Within r2SCAN+D3(BJ), TaS2 (R-3m) (+2% uniaxial strain along [0001], other dimensions held) is found to have an average distance from each atom to its closest neighbor of 2.467 Å, a min. S–1NN distance of 2.466 Å and a distance from S to its farthest first-shell neighbor of 2.467 Å. Ti2MoPt (P4/mmm, #123) was studied in LDA (remark: doubtful), where its ⟨vF⟩ equals 3.120 10⁵ m/s. Hg3Ni4Si (P4/mmm, #123) (pressure: 9 GPa) was studied in optB88-vdW, where its average DOS within approximately ±0.2 eV of the Fermi level equals 0.436 states/eV per atom. Within optPBE-vdW, LaAgAuGa2 (P4/nmm) is found to have a formation enthalpy of -0.52 eV per atom. K3NaAg2SbBi (Pm, #6) (Pm-type order, 48% pairs of dissimilar atoms) was studied in PBEsol, where its volume equals 32.1 Å³/atom. C6Al2Cl10N2S4 (P-1, #2) (pressure: 6 GPa) was studied in r2SCAN+D3(BJ) (remark: doubtful: the cell isn't fully relaxed), where its volume equals 17.3 Å³/atom. In experiments on C6Al2Cl10N2S4 (P-1) at ambient pressure, the volume is 22.63 Å³/atom (293 K, diffraction). BaSrNiSbO6 (F-43m) (+2% biaxial strain in the (001) plane) was studied in SCAN, where its calculated energy gap equals 0.00 eV. Within SevenNet-l3i5 (machine-learned potential), Ta8V (I4/mmm, #139) is found to have an arithmetic mean of the Voigt and Reuss shear moduli of 21.70 GPa, a polycrystalline Young's modulus (Hill) of 62.74 GPa, a second-order elastic constant C11 of 234.0 GPa, a second-order elastic constant C12 of 166.1 GPa, a second-order elastic constant C13 of 171.3 GPa and a second-order elastic constant C33 of 235.0 GPa. AuHg2InS4 (Cm) was studied in HSE06 (remark: doubtful: it includes the strain energy of another functional's geometry), where its formation enthalpy equals -0.28 eV per atom. GdCr4C4 (I4/m, #87) was studied in PBEsol, where its volume equals 10.6 Å³/atom. Within HSE06+D3(BJ), CO2 (Pbcn, #60) (pressure: 6 GPa) (remark: doubtful) is found to have a hole conductivity effective mass (directional harmonic mean) of 2.035 m_e. BeCu2SiS4 (Ama2) was studied in r2SCAN+D3(BJ), where its formation enthalpy equals -0.76 eV per atom. ZrW2TaSi4 (C2/m, #12) was studied in PBEsol, where its formation enthalpy equals -0.15 eV per atom. Within HSE06, Sr2Ag2SeTeF2 (Cmm2) is found to have a D_calc of 6.090 g/cm³, an average distance from each atom to its closest neighbor of 2.649 Å, a cell parameter a of 6.046 Å, a unit cell dimension b of 18.06 Å and a unit cell dimension c of 9.520 Å. Within PBEsol, CdSnSTe (Cm, #8) is found to have a min. S–1NN distance of 2.689 Å and a distance from S to its farthest first-shell neighbor of 3.034 Å. Within r2SCAN+rVV10, Pt2Se3 (Cmcm, #63) is found to have a volume of 23.4 Å³/atom.